First-principles data

[DFT-r2SCAN] TiNbGe2Si2 [C2], -1.6% [010] uniaxial strain: lattice constant a = 4.906 Å, lattice constant b = 8.378 Å, lattice constant c = 5.004 Å, density = 6.335 g/cm³, mean distance to the nearest neighbour = 2.584 Å, shortest distance from Ti to its first shell of neighbours = 2.608 Å
[r2SCAN+rVV10] WTaRe2Te8 [Imm2] (remark: doubtful: the average over energy may be far from the value at the Fermi level itself, and can even change the other way): density of states within about 0.4 eV of the Fermi level = 0.533 states/eV per atom
[DFT-r2SCAN] yttrium diboride [P6/mmm], fixed NpB2 cell: bulk modulus = 195 GPa
[DD-RSH-CAM] GeH3BCl5PSi [P21/m], 1 GPa: theoretical band gap = 5.53 eV
[r2SCAN-L] Rb3ClBr2 [P-3m1]: hole mass (harmonic mean over directions) = 2.022 m_e
[mBEEF] Na3RbK2Bi2 [P3m1] (remark: doubtful: it includes the strain energy of another functional's geometry): formation energy = -0.35 eV per atom
[DFT-PBEsol] Ti3Pd3Si2Ge [P-6]: theoretical band gap = 0.00 eV
[PBEsol+SOC] NbRuO4 [Cmmm], fixed NbGeO4 cell: net magnetic moment = 0.14 μB per atom
[rev-vdW-DF2] Sn4CGe3 [P3m1] (remark: doubtful): density of states within about 0.2 eV of the Fermi level = 0.264 states/eV per atom
[DFT-r2SCAN] Ge5Se3Te2 [R-3m]: lattice constant a = 4.077 Å, lattice constant c = 49.77 Å, density = 5.946 g/cm³, mean distance to the nearest neighbour = 2.857 Å
[PET-MAD-S 1.6 (machine-learned potential)] CdSb2 [P-3m1]: shear modulus (Hill average) = 19.29 GPa, Young's modulus (Hill average) = 50.25 GPa, energy relative to the I4122 structure = 82.89 meV/atom, Poisson's ratio (Hill average) = 0.303, longitudinal speed of sound in a polycrystal = 3.114 km/s, transverse speed of sound in a polycrystal = 1.657 km/s
[PBEsol+D3(BJ)] carbon dioxide [P42/mnm], 1.5 GPa: mean electron effective mass = 0.81 electron masses
[MS2] Hf3S2Se2Te2 [P3m1]: density of states within about 0.2 eV of the Fermi level = 0.215 states/eV per atom
[DFT-HSE06] NiSi2P3 [Cm], Cm ordered phase (remark: doubtful: it includes the strain energy of another functional's geometry): energy relative to the Imm2 order = 67.16 meV/atom
[DFT-r2SCAN] Zr6VSb2 [P-62m]: volume = 21.9 Å³ per atom
[r2SCAN+D3(BJ)] C12H4Cl4S4 [P21/c], 2 GPa: lattice constant a = 3.856 Å, lattice constant b = 13.61 Å, lattice constant c = 12.04 Å, density = 2.202 g/cm³, mean distance to the nearest neighbour = 1.405 Å, shortest distance from C to its first shell of neighbours = 1.079 Å [lab value: C12H4Cl4S4 (P21/c): a = 4.289, b = 13.968, c = 11.991 Å (single crystal, 123.1 K, single-crystal X-ray diffraction, on the paper's own axes)]
[OFR2] InAsSTe2 [Imm2] (remark: doubtful): density of states within about 0.2 eV of the Fermi level = 0.368 states/eV per atom
[DFT-PBEsol] PbSiAs2 [P3m1]: volume = 26.8 Å³ per atom
[DFT-r2SCAN] RhCo7 [P-6m2], (11-20) in-plane biaxial strain of +2.4%: strain normal to the (11-20) plane = -2.060 %
[r2SCAN+rVV10] AgZn5 [Cmmm], -0.75% uniaxial strain along [010]: density of states within about 0.2 eV of the Fermi level = 0.273 states/eV per atom, energy relative to the unstrained cell = 0.284 meV/atom, uniaxial stress, positive in tension = -0.860 GPa
[LDA+SOC] CaPtPd2 [P4/mmm]: density of states within about 0.2 eV of the Fermi level = 0.943 states/eV per atom, mean Fermi velocity = 3.198 10⁵ m/s
[r2SCAN+D3(BJ)] C6H11NO2 [P-1], +1% [010] uniaxial strain: lattice constant a = 5.046 Å, lattice constant b = 6.402 Å, lattice constant c = 10.78 Å, density = 1.410 g/cm³, mean distance to the nearest neighbour = 1.106 Å, shortest distance from O to its first shell of neighbours = 1.257 Å [lab value: C6H11NO2 (P-1): a = 5.123, b = 6.374, c = 10.931 Å (293 K, X-ray diffraction, on the paper's own axes)]
[DFT-r2SCAN] RbCl3 [R-3m]: formation energy = -1.16 eV per atom
[MN12-SX] CB4Cl6O [R3m], 2 GPa: theoretical smallest direct gap = 5.447 eV
[RPA@r2SCAN] MgLi2SnS4 [I-42m]: formation energy = -1.33 eV per atom
[DFT-PBEsol] Y3FeGa5 [P-62m]: density of states within about 0.2 eV of the Fermi level = 0.762 states/eV per atom, spin polarisation near the Fermi level = -55.30 %, largest spin moment on one atom = 1.334 μB, magnetocrystalline anisotropy (positive for an easy axis) = 0.056 meV/atom, magnetocrystalline anisotropy per volume (positive for an easy axis) = 0.481 MJ/m³, orbital moment of the most magnetic element = 0.143 μB
[PBEsol+U] ScNaV2O7 [C2], fixed ScAgV2O7 cell: theoretical band gap = 3.35 eV
[DFT-PBEsol] La2Ni4CuSi3 [P-4m2], -0.5% biaxial strain in the (110) plane: density of states within about 0.2 eV of the Fermi level = 0.695 states/eV per atom, energy relative to the unstrained cell = 0.174 meV/atom, mean in-plane stress, positive in tension = -0.485 GPa
[LAK] Lu2CS [R-3m] (remark: doubtful: it includes the strain energy of another functional's geometry): formation energy = -1.51 eV per atom
[DFT (LDA)] Hf2ZrNiSi4 [Pmm2] (remark: doubtful: it includes the strain energy of another functional's geometry): formation energy = -0.56 eV per atom
[DFT-HSE06] Y3GaO6 [Cmc21], 5 GPa: theoretical band gap = 5.53 eV [lab value: Y3GaO6 (Cmc21) at ambient pressure: band gap 5.49 eV (powder, UV-visible absorption)]
[MS0] PdNi2AgIn2 [Cmmm]: density of states within about 0.2 eV of the Fermi level = 0.586 states/eV per atom